When Sn<sub>4</sub>Sr<sub>3</sub> (Cmcm, No. 63) is calculated with r²SCAN, the mean atomic volume is 33.3 Å3/atom.

We ran optB86b-vdW on C40 VSi2 (P6422) and found that its mean atomic volume is 12.7 Å3/atom. Measurements on VSi2 (P6422) find a volume of 12.82 Å³/atom (diffraction).